1. trigonal Sn3Pb3Si2 (P3m1), biaxially strained by -0.5% in the (0001) plane: r2SCAN volume per atom 33.1 Å3/atom
2. orthorhombic B4P2AsSb (Amm2), at a pressure of 2.5 GPa: r2SCAN calculated band gap 0.75 eV
3. tetragonal Sc2NiTl (P4/mmm): MACE-MPA-0 (machine-learned potential) elastic modulus C44 38.72 GPa, polycrystalline Poisson's ratio ν (Hill average) 0.300, longitudinal wave velocity of the polycrystalline aggregate 4.067 km s⁻¹, polycrystalline transverse sound velocity 2.174 km s⁻¹, Debye characteristic temperature from elastic data 267.7 K
4. hexagonal Sr2NiCuSb2 (P-6m2), biaxially strained by +1.2% in the (0001) plane: r2SCAN (remark: without LO-TO splitting) highest Γ-point phonon frequency 192 cm⁻¹
5. cubic Ti2WZn (Fm-3m): PBEsol bulk modulus 166 GPa
6. cubic CaAg2In (Fm-3m), at a pressure of 4.5 GPa: LDA DOS near EF (about ±0.2 eV) 0.430 states/eV per atom, Fermi velocity averaged over the Fermi surface 8.117 10⁵ m/s
7. monoclinic Hf2SnS4Se2 (Cm): HSE06+D3(BJ) (remark: without LO-TO splitting) highest Γ-point phonon frequency 334 cm⁻¹
8. Au4Pd3 (I4/mmm): PBEsol lowest ω_opt(Γ) (< 0 if imaginary) 43.35 cm⁻¹
9. MAX-phase Nb2GaC, biaxially strained by +1.6% in the (10-10) plane: PBEsol volume per atom 14.5 Å3/atom
10. orthorhombic ordered In0.6Al0.4As (Imm2): HSE06 calculated band gap 1.25 eV
11. monoclinic ordered K0.5Na0.5InI0.5Br1.5 (Pm): PBEsol+SOC calculated band gap 2.31 eV
12. trigonal AgAlSe2 (P3m1), uniaxial strain ε = +0.5% along [1-100]: DD-RSH-CAM calculated direct gap Eg,dir 2.031 eV; vs measured: unstrained AgAlSe2 (I-42d): band gap = 2.55 eV
13. rhombohedral Na3CdF6 (R3): SevenNet-l3i5 (machine-learned potential) volume per atom 14.9 Å3/atom
14. tetragonal AlN (P4_2/mnm), at a pressure of 3 GPa: MEAM (force field) (remark: doubtful: it relaxed to a cell whose proportions differ from the given one's by over 8%) volume per atom 10.7 Å3/atom; vs measured: AlN (P63mc) at ambient pressure: volume = 10.43 Å³/atom (diffraction)
15. tetragonal Sr2Cu (I4/mmm): PBEsol resistivity ρ at 300 K 25.3 μΩ-cm
16. CdSiPBi (I212121), -1.2% uniaxial strain along [010]: r2SCAN volume per atom 26.6 Å3/atom
17. Cu2InAlSe4 (I-4): LDA (remark: doubtful: it includes the strain energy of another functional's geometry) enthalpy of formation -0.49 eV/atom
18. orthorhombic MgLu2O4 (Imma): PBEsol total (electronic + ionic) dielectric constant 11.8
19. trigonal Ge2SnS2Se (P3m1): PBEsol enthalpy of formation -0.32 eV/atom
20. W2TiSi2C5 (R3m), +1% uniaxial strain along [0001]: r2SCAN lattice parameter along the a axis 3.142 angstrom, c-axis lattice parameter 41.91 angstrom, density ρ 7.394 g/cc, ⟨dNN⟩ 1.950 angstrom, minimum first-shell distance around Ti 1.984 angstrom, largest Ti–ligand distance in the first coordination shell 2.147 angstrom
21. tetragonal ordered CdSn0.5Si0.5As2 (I-4): HSE06 calculated band gap 0.83 eV
22. Ta3W2Mo (P3m1): HSE06 (remark: doubtful: it includes the strain energy of another functional's geometry) enthalpy of formation -0.07 eV/atom
23. tetragonal ZrWCoSi2 (I-4m2), +3% equibiaxial strain in (110), other strain components zero: SevenNet-l3i5 (machine-learned potential) (remark: without LO-TO splitting) highest Γ-point phonon frequency 432 cm⁻¹
24. monoclinic ordered Mg0.25Zn0.25Cd0.5Te (Cm): PBEsol (remark: doubtful) average high-frequency dielectric constant 7.979, static refractive index n(0) averaged over directions 2.825
25. Hf3SnO8 (P-43m): HSE06+BSE binding energy E_bind of the lowest momentum-direct exciton 0.523 eV, EX (lowest bright state) 5.349 eV, refractive index n at 589 nm with electron-hole interaction 2.176
26. Au2Ga2Se3S (Pm): rVV10 enthalpy of formation -0.40 eV/atom
27. cubic MgTiPtPd (F-43m): r2SCAN enthalpy of formation -0.81 eV/atom
28. ZrSi4C2Ge3 (Imm2): HSE06 volume per atom 16.9 Å3/atom
29. monoclinic Se (C2/m), at a pressure of 1 GPa: rVV10 volume per atom 27.7 Å3/atom; vs measured: Se (P21/c) at ambient pressure: volume = 30.13 Å³/atom (diffraction)
30. tetragonal Ti2HfNbC4 (P4mm): HSE06 DOS near EF (about ±0.2 eV) 0.172 states/eV per atom
31. Au2AgIn2Sn (P-4m2), -2.25% biaxial strain in the (001) plane, other dimensions held: HSE12s (remark: doubtful) energy relative to the unstrained structure 13.33 meV/atom
32. trigonal TaMo3N4 (P-3m1): MACE-MPA-0 (machine-learned potential) Hill shear modulus 188.0 GPa, aggregate Young's modulus Y (VRH) 490.9 GPa, elastic modulus C11 658.6 GPa, elastic modulus C12 293.6 GPa, elastic modulus C13 269.1 GPa, elastic modulus C33 815.2 GPa